Calculated properties

Within DFT-PBEsol, bridgmanite (MgSiO3) is found to have a G_VRH of 167.1 GPa, a polycrystalline Young's modulus (Hill) of 408.1 GPa, a ν_VRH of 0.221, a longitudinal wave velocity of the polycrystalline aggregate of 10.70 km s⁻¹ and a polycrystalline transverse sound velocity of 6.407 km s⁻¹. As measured, it has a shear modulus of 175 GPa (perovskite, 298 K), a Poisson's ratio of 0.2 (perovskite), a longitudinal speed of sound of 11.03 km/s (isotropic average of Brillouin elastic constants) and a transverse speed of sound of 6.69 km/s (bridgmanite). As measured, MgSiO3 (phase not stated) has a Young's modulus of 90 GPa (ceramic). Within DFT (LDA), tetragonal CsNa2AgO2 in I4/mmm, #139 is found to have a c33 of 95.78 GPa, a c44 of 5.24 GPa and a ν_VRH of 0.360. Within DFT-r2SCAN, tetragonal Sn5S2Se3 in I4/mmm, #139 is found to have a crystal density of 5.672 g/cc, an average nearest-neighbor distance ⟨d_NN⟩ of 2.915 Å, a lattice parameter a of 4.202 Å, a unit-cell parameter c of 29.67 Å and a ⟨d⟩ from the Sn site to its 6 NNs of 2.970 Å. BaIn4GeSi2 in P4/mmm was studied in SevenNet-0 (machine-learned potential), where its average volume per atom equals 26.8 Å³ per atom. Within SevenNet-l3i5 (machine-learned potential), tetragonal LaAgOSe in P4/nmm, #129 is found to have a c44 of 21.15 GPa, a ν_VRH of 0.322, a longitudinal wave velocity of the polycrystalline aggregate of 3.829 km s⁻¹, a polycrystalline transverse sound velocity of 1.961 km s⁻¹ and a Debye temperature (elastic) of 239.3 K. Within DFT-PBEsol, tetragonal MnPt7 in I4/mmm, #139 (constrained to the TiPt7 lattice) is found to have a calculated band gap of 0.00 eV. Within optPBE-vdW, Ni2Cu5 in R-3m is found to have a magnetic moment per atom of 0.12 μ_B/atom. orthorhombic CuCoSnSe4 in Imma, #74 was studied in BEEF-vdW, where its average volume per atom equals 22.0 Å³ per atom. Within DFT-PBEsol, orthorhombic KTl3I4 in Cmmm, #65 (remark: doubtful) is found to have a hole effective mass m_h* harmonically averaged over directions of 0.311 m_0. vacancy-ordered double perovskite Rb2SeBr6 in Fm-3m was studied in DFT-HSE06, where its crystal density equals 3.904 g/cc, its average nearest-neighbor distance ⟨d_NN⟩ equals 2.839 Å, its lattice parameter a equals 10.74 Å and its mean first-shell distance at the Br site equals 2.565 Å. trigonal La9Co2NiBi3 in P-3m1, #164 (+2.4% strain applied along the [1-100] axis) was studied in PET-MAD-S 1.6 (machine-learned potential), where its energy relative to the unstrained structure equals 2.203 meV atom⁻¹ and its uniaxial stress σ (positive in tension) equals 0.950 GPa. Within MACE-MPA-0 (machine-learned potential), Ge3SeTe2 in Pmmn (+2% biaxial strain in the (100) plane) is found to have an energy relative to the unstrained structure of 4.411 meV atom⁻¹ and an average in-plane stress (σ_xx + σ_yy)/2 (tensile > 0) of 0.746 GPa. Within DFT-r2SCAN, ZrNiSi3 in Cmmm is found to have a D(E) averaged from about 0.2 eV below to about 0.2 eV above E_F of 0.199 states/eV per atom. Within vdW-DF3-opt2, trigonal CaSrZn2Sn2 in P-3m1, #164 (constrained to the BaSrZn2Sn2 lattice) is found to have a D(E) averaged from about 0.2 eV below to about 0.2 eV above E_F of 0.308 states/eV per atom. orthorhombic Li2TlGaSe4 in Ama2, #40 was studied in DFT-r2SCAN, where its hole effective mass m_h* harmonically averaged over directions equals 0.607 m_0. Within DFT-HSE06, trigonal Rb3ErV2O8 in P-3m1, #164 (-1.2% biaxial strain parallel to (11-20)) (remark: not the ground state) is found to have a magnetic moment per atom of 0.21 μ_B/atom.